Pb₄SnSe₅(110) (No. 139), 9.1 Å film | DFT (PBEsol) | electron affinity 3.8 eV
KO₃Br(112̄0) (No. 160), 9.1 Å film | DFT (PBEsol) | electron affinity 2.3 eV
B3N2As (Imm2), (100) surface, 5.7 Å film | DFT (PBE) | electron affinity 3.2 eV
ferroelectric orthorhombic hafnium dioxide(010), 15.0 Å film | r2SCAN meta-GGA | electron affinity 3.2 eV; vs expt.: HfO2 (phase not stated): electron affinity = 2.7 eV
Ge₃Si(101̄0) (No. 186), 13.6 Å film, hydrogen-capped | WC | electron affinity 3.6 eV
wolframite InTaO4 (P2/c), (010) surface, 5.8 Å film | PW91 | electron affinity 4.6 eV
α-stannous oxide, ultrathin sheet, 2 layers | rev-vdW-DF2 | electron affinity 3.6 eV; vs expt.: SnO (P4/nmm): electron affinity = 3.8 eV (printed film about 4 nm thick, UPS)
BeCdSSe(112̄0) (No. 160), 3.9 Å film | DFT (PBEsol) | electron affinity 3.5 eV
In₂AlP₂Sb(010) (No. 44), 8.5 Å film | DFT (PBEsol) | electron affinity 4.1 eV
Bi₂OS₂ (No. 129), ultrathin sheet, 1 layer | r2SCAN+D3(BJ) | electron affinity 3.9 eV
lead sulphide, thin (001)-oriented layer, about 15 Å thick | DFT-LDA | electron affinity 3.9 eV
KSbS₂(001) (No. 15), 8.8 Å film | DFT (PBEsol) | electron affinity 3.4 eV
BiSbI₆ (No. 149), ultrathin sheet, 1 layer | DFT-LDA | electron affinity 4.2 eV
beta-gallia(100) (No. 12), 11.9 Å film | PW91 | electron affinity 4.8 eV; vs expt.: electron affinity = 4 eV (single crystal, (100) face, photoemission spectroscopy)
AlCl3 (C2/m), sheet, 3 layers | PBE+D3(BJ) | electron affinity 2.6 eV
molybdomenite (lead selenite), (001) facet, 6.4 Å film | DFT (PBEsol) | electron affinity 2.2 eV